MACE-MPA-0 (machine-learned potential) run on Li2HfWO6 (space group C2) finished: volume = 12.9 Å3/atom
PBE run on Ni2LaP2 (space group I4/mmm) finished: volume = 15.6 Å3/atom [experiment: volume = 15.47 Å³/atom (diffraction)]
PET-OMat-S+D3(BJ) (machine-learned potential) run on Rb3CsI2Br2 (space group I4/mmm) finished: volume = 47.7 Å3/atom
PBE run on Mg2Zn4SSe5 (space group P3m1) finished: volume = 24.1 Å3/atom